Compound; Symmetry; System; Method; Remark; Result; observed
germanium; P63/mmc; -; GGA-PBE; without LO-TO splitting; top zone-centre optical mode 100 cm⁻¹; Ge (Fd-3m): highest zone-centre phonon 301 cm⁻¹ (Raman spectroscopy)
Ni6PtMn; P4/mmm; -; LDA; -; magnetic moment per atom 0.67 μB per atom; -
alpha-cristobalite SiO2; P41212; -; BKS (force field); -; V/N 13.2 Å3/atom; volume 14.36 Å³/atom (301 K, diffraction)
HgCdSeTe; Pmm2; under biaxial strain of -3% in the (001) plane; GGA-PBE; -; V/N 32.5 Å3/atom; -